Simulation summary

When O11 Sr1 Ta4 in #182 is calculated with HSE06, the formation enthalpy is -3.1 eV per atom.

When NiMnSc2O6 in P21/c is calculated with Boltzmann equation in r²SCAN+U, the κC/(κP + κC) at room temperature (r2SCAN+U phonon BTE) is 15.01 % and the mean relative phonon linewidth at room temperature (r2SCAN+U) is 2.5 %.

We ran r²SCAN+rVV10 on a (101)-oriented surface of As3 Be2 P1 Sn2 in #5 and found that its surface energy is 1.0 J/m2.

We ran perturbation theory (r²SCAN) on Pb2 S1 Se1 in #166 and found that its electronic dielectric constant supplied to AMSET is 15.9.

When Bi4 O7 (P-1) is measured, the band gap is 1.89 eV (optical gap quoted from earlier work). We ran r²SCAN+rVV10 on Bi4 O7 in #2 and found that its calculated smallest direct gap is 1.62 eV.

When Be1 Ca1 Nd1 O5 Y1 in #33 is calculated with r2SCAN, the atomic volume is 12 A^3/atom.

When zvyagintsevite (Pd3Pb) is calculated with r2SCAN, the magnetic moment is 0.0 μB per atom.

We ran Boltzmann equation in r²SCAN on CaGeTe2 in R-3m (temperature: 300) and found that its mean ratio of phonon line width to phonon frequency at room temperature (DFT-BTE, r2SCAN) is 26.40 %.

When S1 Sn1 Te1 in #14 is calculated with r²SCAN+rVV10, the formation enthalpy is -0.3 eV per atom.

When La2 Mg1 Mo1 O6 in #2 is calculated with r²SCAN+U, the formation enthalpy is -3.2 eV per atom.

We ran r²SCAN+rVV10 on Ca3In4Sn in Cmcm and found that its formation enthalpy is -0.6 eV per atom.

We ran r²SCAN+rVV10 on Cl3 La3 S1 in #221 and found that its magnetic moment is 0.0 μB per atom.